How well do first-principles methods describe gamma-TiCu (P4/nmm)?

Lattice constant a: experiment: 3.108 Å (diffraction); 3.12 Å (γ, B11); 3.11 Å (TiCu type (B11), Ti-rich side) | calculated: PBEsol 3.077 Å; PBE 3.124 Å; r²SCAN 3.102 Å
Melting point: experiment: 985 °C, or 1258 K (B11, congruent) | calculated: PET-MAD, by thermodynamic integration, by a universal potential 1286 K; PBEsol 1201 K